Relaxed structures from a DFT study of interstitial Pd in LiTaO3 (R3c)

They can include metastable forms and reference structures, such as a clean host or a free molecule. Learned potentials proposed many of the starting structures, and made any amorphous part.

A periodic cell (Li38O114PdTa38, charge +3, atomic moments summing to 0.9 μB), relaxed in r2SCAN with forces of up to 0.11 eV/Å left:
191
Lattice="7.706 10.3812 4.6005 12.8434 -1.483 -4.6005 -5.1374 11.8642 -4.6005" pbc="T T T"
Li 7.714 10.398 -8.716
O 8.37 8.945 -7.477
O 6.16 10.551 -7.493
O 8.635 11.637 -7.489
Li 5.125 8.92 -6.854
Li 10.299 8.896 -6.852
Li 7.721 13.348 -6.882
Ta 10.293 5.925 -6.169
Ta 2.573 10.358 -6.186
Ta 10.274 14.823 -6.175
Ta 7.704 10.401 -6.08
O 12.191 2.992 -5.218
O 9.269 4.612 -5.233
O 6.777 5.716 -5.23
O 11.929 5.718 -5.227
O 4.49 7.455 -5.227
O 9.643 7.463 -5.229
O 6.71 9.045 -5.196
O 1.552 9.063 -5.221
O 11.843 9.056 -5.228
O -0.938 10.198 -5.213
O 4.21 10.161 -5.224
O 9.362 10.191 -5.186
O 1.917 11.912 -5.236
O 7.041 11.918 -5.182
O 12.213 11.913 -5.225
O 4.13 13.509 -5.234
O 9.27 13.509 -5.217
O 6.791 14.624 -5.222
O 11.93 14.605 -5.237
O 9.647 16.363 -5.228
O 11.871 17.956 -5.23
Li 10.27 2.973 -4.568
Li 2.568 7.413 -4.566
Li 7.714 7.398 -4.571
Li 12.85 7.407 -4.577
Li 5.123 11.862 -4.588
Li 10.283 11.87 -4.569
Li 7.728 16.305 -4.576
Li 12.821 16.295 -4.599
Li 0.001 11.864 -4.548
Ta 10.284 0.006 -3.867
Ta 7.702 4.43 -3.893
Ta 12.854 4.443 -3.874
Ta 0.004 8.876 -3.861
Ta 5.123 8.879 -3.87
Ta 10.291 8.885 -3.87
Ta -2.576 13.347 -3.884
Ta 2.532 13.328 -3.938
Ta 12.843 13.347 -3.874
Ta 7.709 13.374 -3.866
Ta 10.277 17.789 -3.882
Ta 15.403 17.819 -3.781
O 13.496 14.898 -2.951
O 3.513 17.523 -2.982
O 8.643 -0.214 -2.922
O 5.782 1.518 -2.925
O 10.943 1.527 -2.932
O 3.575 3.123 -2.929
O 8.723 3.122 -2.936
O 13.859 3.119 -2.927
O 6.058 4.222 -2.926
O 11.204 4.234 -2.929
O 3.208 5.968 -2.917
O 8.35 5.973 -2.935
O 13.5 5.974 -2.928
O 0.991 7.563 -2.913
O 6.133 7.561 -2.928
O 11.296 7.566 -2.923
O -1.671 8.687 -2.947
O 3.476 8.674 -2.922
O 8.634 8.676 -2.933
O 13.778 8.689 -2.927
O 0.635 10.425 -2.928
O 5.762 10.43 -2.933
O 10.928 10.426 -2.923
O 16.059 10.424 -2.932
O -1.567 12.017 -2.935
O 3.553 12.012 -2.943
O 8.712 12.034 -2.922
O 13.855 12.029 -2.923
O 0.918 13.14 -2.933
O 11.196 13.147 -2.92
O 16.334 13.136 -2.924
O 6.049 13.154 -2.93
O -1.937 14.866 -2.935
O 3.23 14.855 -2.928
O 8.359 14.893 -2.915
O 1.01 16.457 -2.931
O 6.159 16.481 -2.929
O 11.287 16.473 -2.931
O 16.392 16.473 -2.931
O 8.639 17.595 -2.925
O 13.753 17.616 -2.919
O 10.919 19.332 -2.928
Li 7.7 10.37 -2.415
Li 7.722 1.48 -2.296
Li 0 5.918 -2.267
Li 5.141 5.916 -2.295
Li 10.284 5.921 -2.303
Li 15.411 5.913 -2.28
Li 2.546 10.353 -2.29
Li 12.848 10.385 -2.292
Li -0.024 14.819 -2.267
Li 5.173 14.834 -2.281
Li 10.272 14.841 -2.27
Li 15.407 14.817 -2.296
Li 7.715 19.263 -2.273
Ta 5.128 2.934 -1.606
Ta -0.009 2.976 -1.587
Ta 10.285 2.962 -1.586
Ta 2.574 7.397 -1.572
Ta 7.715 7.375 -1.611
Ta 12.874 7.419 -1.596
Ta 17.893 7.462 -1.603
Ta -0.013 11.862 -1.589
Ta 5.063 11.887 -1.643
Ta 10.292 11.877 -1.603
Ta 15.435 11.868 -1.59
Ta 2.6 16.203 -1.638
Ta 7.711 16.326 -1.578
Ta 12.83 16.298 -1.57
Ta 5.233 20.84 -1.642
O 7.029 8.943 -0.678
O 6.779 11.712 -0.68
O 1.915 17.91 -0.723
O 4.092 19.426 -0.713
O 1.811 0.018 -0.637
O 4.113 1.615 -0.642
O 1.641 2.737 -0.637
O 6.78 2.759 -0.626
O 4.491 4.476 -0.622
O 9.649 4.501 -0.643
O 1.56 6.073 -0.629
O 6.704 6.08 -0.634
O 11.867 6.089 -0.629
O 4.218 7.195 -0.61
O 9.354 7.206 -0.632
O 14.516 7.206 -0.636
O 1.933 8.937 -0.623
O 12.209 8.94 -0.625
O 17.308 8.955 -0.624
O 4.145 10.546 -0.627
O 9.287 10.513 -0.648
O 14.415 10.537 -0.622
O 19.594 10.454 -0.635
O 17.085 11.646 -0.633
O 1.654 11.652 -0.633
O 11.924 11.654 -0.628
O 4.481 13.404 -0.636
O 9.629 13.382 -0.618
O 14.772 13.383 -0.623
O 1.576 14.994 -0.613
O 6.693 15.007 -0.626
O 11.835 14.976 -0.628
O 4.207 16.119 -0.621
O 9.351 16.106 -0.614
O 7.061 17.867 -0.639
O 1.656 20.708 -0.578
Li 2.551 4.431 0.028
Li 7.727 4.461 -0.015
Li 5.128 8.876 -0.006
Li 10.281 8.868 -0.04
Li 15.407 8.895 0.05
Li 2.567 13.342 0.049
Li 12.845 13.342 0.025
Li 7.707 13.393 0.019
Li 5.146 17.783 0.006
Ta 7.647 10.437 0.487
Ta 5.123 5.868 0.682
Ta 10.327 5.925 0.671
Ta 2.557 10.403 0.681
Ta 12.883 10.377 0.675
Ta 5.142 14.831 0.717
Ta 10.273 14.83 0.712
O 3.506 5.723 1.682
O 5.845 7.46 1.652
O 10.89 7.483 1.666
O 3.597 9.051 1.654
O 8.625 9.062 1.68
O 13.839 9.057 1.673
O 6.116 10.169 1.691
O 11.173 10.198 1.656
O 8.312 11.831 1.693
O 6.138 13.5 1.67
O 8.622 14.587 1.67
O 5.775 16.362 1.672
Li 5.138 11.88 2.3
Li 10.25 11.911 2.288
Pd 7.706 7.443 2.54
Li 7.694 10.429 3.03

A periodic cell (Li16O48PdTa16, charge +4), relaxed in r2SCAN with forces of up to 0.12 eV/Å left:
81
Lattice="5.1374 -8.8982 0 -5.1374 -8.8982 0 -5.1374 -2.9661 -9.201" pbc="T T T"
Li -5.136 -20.724 -9.175
Li -2.6 -16.362 -9.165
Li -7.643 -16.346 -9.166
Li -5.132 -11.877 -8.544
Ta -5.1 -14.836 -8.422
Ta -7.703 -10.431 -8.423
Ta -2.585 -10.378 -8.425
Ta -5.126 -5.949 -8.445
O -4.202 -19.525 -7.486
O -4.106 -16.154 -7.488
O -6.786 -15.044 -7.527
O -1.632 -15.018 -7.473
O -1.555 -11.733 -7.525
O -7.036 -8.861 -7.528
O -1.934 -8.859 -7.489
O -4.154 -7.286 -7.472
O -4.451 -4.44 -7.476
Li -5.127 -17.807 -7.363
O -4.512 -13.313 -7.417
O -6.677 -11.693 -7.412
O -4.188 -10.632 -7.412
Li -7.637 -13.357 -6.853
Li -2.592 -13.315 -6.853
Li -5.148 -8.969 -6.851
Ta -2.495 -16.277 -6.205
Ta 0.025 -11.966 -6.209
Ta -2.635 -7.408 -6.202
Ta -5.127 -11.884 -6.022
O -3.494 -17.725 -5.248
O -3.19 -14.846 -5.153
O -1.001 -13.226 -5.191
O -0.729 -10.376 -5.246
O -6.03 -7.632 -5.185
O -0.881 -7.546 -5.247
O -3.213 -5.884 -5.191
O -6.154 -13.196 -5.119
O -3.476 -12.109 -5.116
O -5.75 -10.331 -5.124
O -3.523 -8.72 -5.149
O -3.532 -3.176 -5.148
Li -5.114 -14.759 -4.602
Li -7.623 -10.462 -4.619
Li -2.64 -10.427 -4.612
Li 0.014 -14.845 -4.496
Ta 0.011 -8.917 -4.314
Ta -2.488 -13.384 -3.848
Ta -5.15 -8.844 -3.845
Ta -2.612 -4.52 -3.848
O -1.54 -14.698 -2.86
O -4.202 -13.622 -2.89
O 0.911 -13.576 -2.864
O -1.912 -11.844 -2.85
O -4.082 -10.208 -2.889
O -4.477 -7.359 -2.868
O -1.959 -2.908 -2.898
O -1.621 -18.01 -2.839
O 0.91 -10.184 -2.839
O -1.536 -9.056 -2.841
O 0.664 -7.506 -2.841
O -1.565 -5.782 -2.847
Li -5.127 -11.874 -2.429
Li -2.501 -16.312 -2.239
Li -0.008 -11.94 -2.244
Li -2.601 -7.389 -2.239
Ta 2.672 -10.479 -1.566
Ta -2.671 -10.444 -1.567
Pd 0.011 -8.914 -1.627
Ta 0.029 -5.827 -1.564
Ta 0.011 -14.849 -1.518
O -1.029 -16.157 -0.567
O -0.603 -13.285 -0.573
O -3.557 -11.763 -0.568
O 1.593 -11.689 -0.562
O -0.855 -10.459 -0.61
O -3.177 -8.89 -0.572
O 1.782 -8.886 -0.615
O -0.894 -7.395 -0.612
O -3.471 -6.192 -0.565
O 1.622 -6.157 -0.563
O -0.675 -4.403 -0.566
O -0.88 -1.686 -0.565

A periodic cell (Li16O48PdTa16, charge +4), relaxed in r2SCAN with forces of up to 0.14 eV/Å left:
81
Lattice="5.1374 -8.8982 0 -5.1374 -8.8982 0 -5.1374 -2.9661 -9.201" pbc="T T T"
Li -5.123 -20.722 -9.167
Li -5.187 -11.85 -9.173
Li -7.702 -7.449 -9.174
Ta -5.087 -14.802 -8.526
Ta -2.595 -10.451 -8.527
Ta -5.203 -5.881 -8.522
Ta -7.721 -10.378 -8.341
O -4.183 -16.11 -7.468
O -1.679 -15.033 -7.506
O -6.824 -14.924 -7.548
O -4.49 -13.279 -7.508
O -1.567 -11.719 -7.507
O -4.176 -10.573 -7.468
O -1.83 -8.884 -7.543
O -4.228 -7.325 -7.544
O -4.517 -4.445 -7.474
O -4.226 -19.503 -7.421
O -6.698 -11.685 -7.417
O -7.092 -8.838 -7.424
Li -5.063 -17.818 -6.918
Li -2.576 -13.345 -6.861
Li -7.734 -13.248 -6.912
Li -5.219 -8.955 -6.922
Ta -2.578 -7.413 -6.645
Ta -2.567 -16.233 -6.17
Ta -5.091 -11.922 -6.169
Ta -0.092 -11.882 -6.166
O -3.634 -17.606 -5.216
O -3.239 -14.755 -5.182
O -6.135 -13.174 -5.156
O -1.027 -13.21 -5.182
O -3.479 -12.062 -5.172
O -0.658 -10.352 -5.157
O -5.74 -10.302 -5.217
O -3.482 -8.675 -5.158
O -1.036 -7.556 -5.16
O -3.227 -6.001 -5.157
O -3.506 -3.227 -5.211
O -6.1 -7.606 -5.146
Li -7.717 -10.373 -4.925
Li -5.116 -14.795 -4.561
Li -0.06 -14.813 -4.571
Li -2.581 -10.411 -4.553
Ta -2.582 -13.342 -3.851
Ta -5.253 -8.973 -3.884
Ta 0.103 -8.942 -3.881
Pd -2.582 -7.411 -3.946
Ta -2.598 -4.319 -3.878
O -1.685 -17.969 -2.866
O -1.548 -14.641 -2.863
O -4.219 -13.585 -2.863
O 0.948 -13.553 -2.877
O -1.966 -11.802 -2.864
O 0.979 -10.256 -2.872
O -4.155 -10.183 -2.885
O -1.716 -8.963 -2.932
O -4.353 -7.384 -2.928
O 0.611 -7.39 -2.887
O -1.671 -5.891 -2.925
O -1.889 -2.908 -2.87
Li -2.576 -16.257 -2.291
Li -5.107 -11.89 -2.286
Li -0.058 -11.874 -2.281
Li -2.573 -7.39 -1.663
Ta 2.557 -10.38 -1.564
Ta 0.018 -14.812 -1.542
Ta -2.614 -10.36 -1.54
Ta -0.012 -5.964 -1.538
Li -2.579 -13.341 -0.748
O -1.008 -16.162 -0.635
O -0.634 -13.291 -0.603
O -3.605 -11.687 -0.609
O 1.578 -11.712 -0.587
O -0.927 -10.571 -0.635
O 1.889 -8.867 -0.588
O 1.629 -6.156 -0.599
O -0.671 -4.398 -0.64
O -0.943 -1.657 -0.58
O -3.199 -8.842 -0.529
O -1.03 -7.234 -0.527
O -3.514 -6.157 -0.522

A periodic cell (Li16O48PdTa16), relaxed in r2SCAN with forces of up to 0.25 eV/Å left:
81
Lattice="5.1374 -8.8982 0 -5.1374 -8.8982 0 -5.1374 -2.9661 -9.201" pbc="T T T"
Li -5.113 -20.703 -9.148
Li -2.52 -16.26 -9.092
Ta -5.139 -14.763 -8.555
Ta -5.132 -5.875 -8.466
Ta -2.538 -10.364 -8.443
Ta -7.705 -10.321 -8.441
O -4.257 -19.456 -7.536
O -1.612 -15.05 -7.52
O -4.51 -13.277 -7.46
O -1.558 -11.699 -7.497
O -6.714 -11.633 -7.454
O -4.202 -10.548 -7.501
O -7.076 -8.784 -7.474
O -1.908 -8.822 -7.519
O -4.11 -7.229 -7.533
O -4.465 -4.363 -7.494
O -4.177 -16.039 -7.429
O -6.72 -14.972 -7.434
Li -2.543 -13.361 -6.969
Li -5.134 -17.762 -6.876
Li -5.15 -8.846 -6.893
Li -2.57 -4.387 -6.844
Ta -5.115 -11.79 -6.166
Ta 0.052 -11.813 -6.165
Ta -2.61 -7.403 -6.193
Ta -2.596 -16.336 -6.131
Li -5.316 -14.78 -5.847
O -3.07 -14.544 -5.457
O -3.595 -17.838 -5.36
O -0.959 -7.674 -5.264
O -6.106 -13.148 -5.217
O -0.922 -13.121 -5.157
O -5.785 -10.279 -5.19
O -0.692 -10.349 -5.193
O -3.615 -8.7 -5.213
O -6.093 -7.569 -5.153
O -3.177 -5.864 -5.182
O -3.453 -3.157 -5.205
O -3.486 -11.947 -5.142
Li -2.55 -1.511 -4.582
Li 0.005 -14.771 -4.524
Li -2.559 -10.249 -4.532
Pd -3.975 -15.403 -3.903
Ta -2.481 -13.177 -3.878
Ta -5.142 -8.853 -3.856
Ta 0.029 -8.921 -3.925
Ta -2.5 -4.442 -3.856
O -1.697 -9.12 -2.98
O -1.638 -17.948 -2.873
O -1.494 -14.554 -2.908
O 0.988 -13.509 -2.882
O -1.832 -11.737 -2.862
O -4.142 -10.173 -2.881
O 1.049 -10.238 -2.937
O -4.475 -7.323 -2.89
O -1.868 -2.881 -2.915
O -4.101 -13.408 -2.756
O -1.551 -5.734 -2.829
O 0.405 -7.659 -2.476
Li 0.067 -11.84 -2.338
Li -2.516 -7.401 -2.29
Li -5.108 -11.794 -2.223
Li 2.719 -7.4 -2.06
Ta 0.035 -14.777 -1.573
Ta 2.589 -10.356 -1.591
Ta -2.558 -10.293 -1.577
Ta 0.006 -5.858 -1.509
O -0.993 -16.108 -0.614
O -0.652 -13.237 -0.604
O 1.589 -11.675 -0.596
O -3.539 -11.631 -0.598
O -0.904 -10.477 -0.583
O -3.187 -8.762 -0.616
O 1.973 -8.841 -0.582
O 1.672 -6.125 -0.589
O -0.653 -4.342 -0.572
O -0.901 -1.653 -0.604
O -1.018 -7.125 -0.459
O -3.502 -6.049 -0.548
Li -2.584 -13.317 -0.031
Li 0.026 -8.769 -0.043

A periodic cell (Li16O48PdTa16), relaxed in r2SCAN with forces of up to 0.26 eV/Å left:
81
Lattice="5.1374 -8.8982 0 -5.1374 -8.8982 0 -5.1374 -2.9661 -9.201" pbc="T T T"
Li -0.029 -11.828 -9.156
Li -2.606 -7.41 -9.152
Ta -5.126 -14.816 -8.503
Ta -7.776 -10.489 -8.524
Ta -2.568 -10.372 -8.493
Ta -5.143 -5.842 -8.489
Pd -6.124 -8.526 -8.302
O -4.336 -19.528 -7.598
O -4.041 -16.15 -7.616
O -6.688 -11.775 -7.564
O -6.741 -15.028 -7.502
O -4.457 -13.308 -7.532
O -1.596 -11.7 -7.51
O -4.214 -10.595 -7.527
O -1.941 -8.836 -7.521
O -4.111 -7.195 -7.524
O -4.447 -4.367 -7.512
O -1.613 -14.848 -7.429
Li -5.11 -17.778 -6.913
Li -2.592 -13.288 -6.86
O -7.358 -9.294 -6.943
Li -2.56 -4.459 -6.873
Li -4.798 -9.044 -6.503
Ta -2.502 -16.315 -6.257
Ta -5.141 -11.895 -6.212
Ta -0.008 -11.845 -6.192
Ta -2.553 -7.372 -6.174
O -3.472 -12.094 -5.254
O -3.192 -14.792 -5.222
O -6.144 -13.19 -5.228
O -0.969 -13.176 -5.203
O -5.679 -10.351 -5.202
O -0.658 -10.312 -5.226
O -3.534 -8.712 -5.188
O -6.033 -7.633 -5.202
O -0.95 -7.566 -5.187
O -3.224 -5.836 -5.237
O -3.483 -3.108 -5.228
O -3.667 -17.487 -5.149
Li -7.674 -10.241 -4.931
Li -5.09 -14.83 -4.636
Li -2.57 -10.391 -4.569
Li -5.13 -5.933 -4.601
Ta -2.572 -13.374 -3.932
Ta -0.001 -8.901 -3.9
Ta -2.576 -4.399 -3.89
Ta -5.128 -8.888 -3.834
O -4.214 -13.565 -2.964
O -1.65 -17.962 -2.922
O -1.559 -14.681 -2.934
O 0.93 -13.532 -2.904
O -1.931 -11.826 -2.934
O -4.14 -10.235 -2.909
O 0.994 -10.2 -2.916
O -1.669 -9.098 -2.919
O -4.46 -7.356 -2.913
O 0.648 -7.357 -2.915
O -1.591 -5.731 -2.914
O -1.902 -2.907 -2.906
Li 0.006 -11.846 -2.288
Li -2.55 -7.407 -2.291
Li 2.56 -7.408 -2.287
Li 0.021 -2.997 -2.281
Ta 0.017 -5.973 -1.675
Ta -0.033 -14.832 -1.603
Ta -2.548 -10.406 -1.615
Ta 2.573 -10.349 -1.619
O 1.544 -11.665 -0.672
O -1.026 -7.346 -0.734
O -0.573 -4.293 -0.747
O -1.03 -16.15 -0.633
O -0.635 -13.302 -0.619
O -3.548 -11.682 -0.603
O -0.91 -10.591 -0.623
O -3.263 -8.9 -0.615
O 1.921 -8.828 -0.638
O -3.533 -6.187 -0.617
O 1.63 -6.125 -0.629
O -0.93 -1.633 -0.608
Li 2.341 -13.318 -0.277
Li 0.011 -8.9 -0.015

A periodic cell (Li16O48PdTa16, charge +1, atomic moments summing to 1 μB), relaxed in r2SCAN with forces of up to 0.25 eV/Å left:
81
Lattice="5.1374 -8.8982 0 -5.1374 -8.8982 0 -5.1374 -2.9661 -9.201" pbc="T T T"
Li -2.611 -16.275 -9.171
Li -2.602 -7.392 -9.136
Ta -5.198 -14.837 -8.496
Ta -7.76 -10.327 -8.496
Ta -2.587 -10.346 -8.51
Ta -5.159 -5.896 -8.386
O -4.247 -19.407 -7.462
O -4.157 -16.111 -7.52
O -6.813 -15.025 -7.49
O -1.696 -14.934 -7.48
O -4.503 -13.28 -7.548
O -6.775 -11.694 -7.524
O -1.601 -11.668 -7.49
O -4.253 -10.545 -7.546
O -7.11 -8.798 -7.504
O -1.956 -8.828 -7.523
O -4.548 -4.338 -7.523
O -4.187 -7.23 -7.443
Li -0.058 -8.791 -6.882
Li -2.612 -13.287 -6.838
Li -5.175 -8.882 -6.847
Li -2.642 -4.453 -6.844
Ta -5.164 -11.861 -6.344
Ta -2.572 -16.2 -6.199
Ta -0.089 -11.804 -6.172
Ta -2.602 -7.439 -6.138
O -3.543 -3.473 -5.301
O -3.244 -14.686 -5.217
O -6.127 -13.109 -5.16
O -1.058 -13.127 -5.177
O -3.589 -12.038 -5.179
O -5.729 -10.347 -5.209
O -0.754 -10.292 -5.172
O -3.597 -8.748 -5.18
O -6.09 -7.601 -5.203
O -0.956 -7.606 -5.184
O -3.664 -17.331 -5.122
Pd 2.098 -10.398 -5.122
O -3.207 -5.946 -5.13
Li -0.005 -14.795 -4.555
Li -2.645 -10.375 -4.563
Li -0.023 -5.926 -4.606
Ta -2.605 -13.312 -3.863
Ta -5.209 -8.874 -3.876
Li -5.205 -11.824 -3.821
Ta -0.083 -8.861 -3.823
Ta -2.578 -4.47 -3.841
O -1.662 -17.955 -2.851
O -1.618 -14.64 -2.894
O 0.902 -13.521 -2.887
O -4.293 -13.446 -2.89
O -1.977 -11.772 -2.898
O -4.24 -10.271 -2.896
O 0.943 -10.212 -2.89
O -1.721 -9.055 -2.862
O -4.534 -7.346 -2.909
O -1.589 -5.792 -2.882
O -1.825 -2.964 -2.851
O 0.588 -7.351 -2.847
Li -2.624 -7.386 -2.276
Li 2.512 -7.397 -2.291
Li -0.046 -11.846 -2.24
Li -0.048 -2.948 -1.777
Ta -0.039 -14.818 -1.589
Ta -2.632 -10.359 -1.56
Ta 2.545 -10.38 -1.589
Ta -0.037 -5.898 -1.552
O -1.018 -16.138 -0.597
O -0.687 -13.278 -0.614
O -3.623 -11.675 -0.558
O 1.514 -11.683 -0.633
O -0.989 -10.564 -0.601
O -3.273 -8.815 -0.602
O 1.915 -8.842 -0.609
O -1.036 -7.213 -0.572
O -3.531 -6.109 -0.604
O 1.629 -6.104 -0.614
O -0.967 -1.695 -0.579
O -0.666 -4.38 -0.548
Li -0.027 -8.876 -0.134
Li 5.081 -8.911 -0.007

A periodic cell (Li16O48PdTa16, charge +3, atomic moments summing to 0.9 μB), relaxed in r2SCAN with forces of up to 0.32 eV/Å left:
81
Lattice="5.1374 -8.8982 0 -5.1374 -8.8982 0 -5.1374 -2.9661 -9.201" pbc="T T T"
Li -2.544 -16.251 -9.153
Li -10.221 -11.861 -9.168
Li -5.107 -11.852 -9.168
Li -2.606 -7.415 -9.148
Ta -5.116 -5.917 -8.698
Ta -5.147 -14.77 -8.426
Ta -7.632 -10.383 -8.435
Ta -2.585 -10.404 -8.419
O -4.175 -19.508 -7.471
O -4.116 -16.117 -7.494
O -1.568 -15.064 -7.514
O -4.453 -13.266 -7.46
O -6.681 -11.726 -7.457
O -4.223 -10.563 -7.458
O -7.022 -8.872 -7.451
O -1.934 -8.829 -7.475
O -4.115 -7.16 -7.51
O -4.544 -4.438 -7.494
O -6.757 -14.962 -7.406
O -1.588 -11.701 -7.418
Li -2.532 -13.388 -6.984
Li -5.115 -17.779 -6.863
Li -5.104 -8.839 -6.912
Li -2.611 -4.427 -6.9
Li -5.165 -5.966 -6.285
Ta -2.604 -16.299 -6.204
Ta -5.131 -11.869 -6.163
Ta 0.061 -11.81 -6.203
Ta -2.534 -7.447 -6.198
O -3.567 -17.622 -5.208
O -3.151 -14.758 -5.195
O -0.88 -13.291 -5.163
O -6.112 -13.18 -5.154
O -3.461 -12.031 -5.166
O -5.779 -10.331 -5.16
O -0.625 -10.332 -5.192
O -3.581 -8.693 -5.19
O -6.023 -7.571 -5.237
O -0.92 -7.605 -5.184
O -3.34 -5.887 -5.159
O -3.484 -3.194 -5.167
Li 2.545 -10.366 -4.574
Li -2.529 -10.32 -4.57
Li 0.021 -5.943 -4.562
Pd 0.036 -14.782 -4.085
Ta -2.621 -13.258 -3.885
Ta -5.158 -8.965 -3.891
Ta 0.025 -8.886 -3.885
Ta -2.48 -4.384 -3.826
O -1.636 -17.946 -2.89
O -4.175 -13.554 -2.879
O -1.879 -11.798 -2.908
O -4.109 -10.175 -2.891
O 1.036 -10.201 -2.902
O -1.623 -9.093 -2.902
O 0.664 -7.351 -2.904
O -1.548 -5.773 -2.901
O -1.874 -2.873 -2.889
O -1.524 -14.644 -2.839
O -4.463 -7.322 -2.844
O 1.028 -13.451 -2.69
Li -5.097 -11.836 -2.377
Li 0.018 -11.805 -2.255
Li -2.521 -7.405 -2.299
Li 2.585 -7.399 -2.248
Ta -2.505 -10.325 -1.576
Ta 2.54 -10.343 -1.565
Ta 0.031 -5.977 -1.568
Ta 0.032 -14.793 -1.321
O -3.532 -11.704 -0.662
O -0.653 -4.402 -0.653
O 1.572 -11.65 -0.566
O -0.896 -10.566 -0.574
O -3.181 -8.829 -0.592
O 1.938 -8.819 -0.571
O -0.982 -7.264 -0.578
O 1.66 -6.141 -0.576
O -0.899 -1.63 -0.637
O -0.958 -16.157 -0.493
O -0.693 -13.284 -0.479
O -3.459 -6.089 -0.469

A periodic cell (Li16O48PdTa16, charge +3, atomic moments summing to 0.9 μB), relaxed in r2SCAN with forces of up to 0.58 eV/Å left:
81
Lattice="5.1374 -8.8982 0 -5.1374 -8.8982 0 -5.1374 -2.9661 -9.201" pbc="T T T"
Li -7.676 -16.286 -9.194
Li -2.632 -16.299 -9.182
Li -5.124 -11.912 -9.174
Ta -7.639 -10.359 -8.539
Ta -2.611 -10.348 -8.524
Ta -5.164 -6.017 -8.532
Ta -5.147 -14.824 -8.35
O -4.241 -19.397 -7.587
O -1.592 -11.747 -7.575
O -4.431 -4.427 -7.609
O -4.125 -16.149 -7.461
O -6.798 -15.043 -7.456
O -1.623 -15.028 -7.493
O -4.484 -13.278 -7.478
O -6.709 -11.67 -7.507
O -4.222 -10.585 -7.522
O -1.936 -8.877 -7.507
O -7.056 -8.836 -7.525
O -4.141 -7.28 -7.515
Li -5.147 -17.718 -6.937
Li -2.608 -13.374 -6.916
Li -7.658 -13.347 -6.897
Li -5.148 -8.906 -6.829
Ta 0.057 -11.878 -6.587
Ta -2.536 -16.354 -6.176
Ta -5.115 -11.812 -6.18
Ta -2.634 -7.44 -6.183
O -3.443 -3.17 -5.346
O -3.57 -17.64 -5.192
O -3.169 -14.765 -5.228
O -6.122 -13.191 -5.226
O -0.907 -13.14 -5.185
O -3.488 -12.058 -5.192
O -0.641 -10.436 -5.183
O -5.776 -10.316 -5.208
O -3.586 -8.754 -5.196
O -0.932 -7.666 -5.226
O -6.047 -7.626 -5.203
O -3.219 -5.902 -5.195
Li -5.12 -14.832 -4.681
Li -7.66 -10.363 -4.613
Li -2.616 -10.366 -4.564
Li -5.129 -5.982 -4.574
Ta -2.651 -13.402 -3.892
Pd 0.02 -11.865 -3.935
Ta -5.151 -8.891 -3.852
Ta -0.036 -8.793 -3.91
Ta -2.458 -4.477 -3.94
O -1.67 -18.024 -2.912
O -1.57 -14.632 -2.9
O -4.256 -13.551 -2.916
O 0.899 -13.439 -2.94
O -1.93 -11.838 -2.881
O 0.924 -10.316 -2.938
O -4.134 -10.196 -2.887
O -1.623 -9.121 -2.899
O 0.672 -7.359 -2.913
O -4.514 -7.332 -2.92
O -1.57 -5.796 -2.922
O -1.952 -2.927 -2.937
Li -2.536 -16.331 -2.287
Li -5.144 -11.819 -2.308
Li -2.611 -7.424 -2.311
Li -0.045 -11.846 -1.677
Ta -0.015 -14.822 -1.56
Ta 2.565 -10.409 -1.565
Ta -0.004 -5.936 -1.583
Ta -2.578 -10.379 -1.55
O 1.913 -8.844 -0.661
O -3.473 -6.123 -0.66
O -1.019 -16.14 -0.634
O -0.615 -13.298 -0.555
O -3.593 -11.727 -0.642
O 1.534 -11.68 -0.566
O -3.212 -8.834 -0.617
O -0.982 -7.277 -0.624
O 1.638 -6.117 -0.611
O -0.686 -4.423 -0.618
O -0.939 -1.722 -0.628
O -0.954 -10.612 -0.543
Li -5.15 -8.909 -0.351

A periodic cell (Li16O48PdTa16, charge +4), relaxed in HSE06 with forces of up to 0.18 eV/Å left:
81
Lattice="5.1374 -8.8982 0 -5.1374 -8.8982 0 -5.1374 -2.9661 -9.201" pbc="T T T"
Li -5.15 -11.912 -9.104
Li 0.036 -11.887 -8.723
Ta -5.181 -14.903 -8.506
Ta -2.555 -10.459 -8.484
Ta -7.747 -10.426 -8.478
Ta -5.16 -5.984 -8.336
O -6.829 -15.124 -7.557
O -4.546 -13.371 -7.555
O -6.711 -11.736 -7.568
O -4.195 -10.697 -7.561
O -7.126 -8.88 -7.555
O -4.214 -19.573 -7.464
O -4.174 -16.198 -7.522
O -1.69 -15.055 -7.526
O -1.532 -11.749 -7.502
O -1.948 -8.913 -7.541
O -4.193 -7.336 -7.505
O -4.505 -4.465 -7.465
Li -5.189 -9.045 -7.086
Li -5.162 -17.869 -7.008
Li -7.67 -13.39 -6.92
Li -2.621 -13.345 -6.915
Ta -2.67 -16.345 -6.22
Ta -5.153 -11.963 -6.225
Ta -2.563 -7.496 -6.221
Ta -0.003 -11.896 -6.086
O -6.192 -13.24 -5.267
O -3.527 -12.16 -5.252
O -5.807 -10.381 -5.316
O -6.111 -7.639 -5.263
O -3.602 -17.68 -5.219
O -3.243 -14.842 -5.199
O -1.02 -13.227 -5.174
O -0.682 -10.378 -5.179
O -3.567 -8.809 -5.225
O -0.94 -7.68 -5.228
O -3.205 -5.971 -5.224
O -3.522 -3.219 -5.139
Li -2.629 -10.488 -4.668
Li -7.694 -10.448 -4.675
Li -0.041 -5.947 -4.664
Li -0.014 -14.868 -4.563
Ta -5.228 -8.912 -4.124
Ta -0.028 -8.923 -3.965
Ta -2.559 -13.39 -3.914
Ta -2.58 -4.593 -3.929
O 0.967 -10.277 -2.95
O -1.624 -18.106 -2.946
O -1.612 -14.69 -2.903
O 0.934 -13.675 -2.934
O -4.279 -13.492 -2.895
O -2.001 -11.834 -2.942
O -4.267 -10.311 -2.89
O -1.672 -9.116 -2.916
O -4.591 -7.512 -2.916
O 0.649 -7.411 -2.942
O -1.546 -5.835 -2.941
O -1.833 -3.02 -2.906
Li -2.531 -16.371 -2.342
Li -0.05 -12.002 -2.339
Li -2.652 -7.405 -2.339
Pd -0.022 -3.01 -1.984
Ta 2.405 -10.414 -1.669
Ta -2.499 -10.337 -1.653
Ta -0.021 -14.89 -1.597
Li -5.181 -8.897 -1.591
Ta 0.018 -6.121 -1.626
O -3.662 -11.773 -0.711
O -0.647 -4.385 -0.717
O -0.87 -1.736 -0.728
O -0.97 -16.288 -0.639
O -0.65 -13.36 -0.648
O 1.528 -11.748 -0.648
O -0.988 -10.643 -0.611
O -3.331 -8.926 -0.637
O 1.949 -8.934 -0.631
O -1.027 -7.284 -0.612
O -3.525 -6.228 -0.642
O 1.629 -6.228 -0.632
Li -2.627 -4.516 -0.08
Li 2.562 -4.544 -0.081
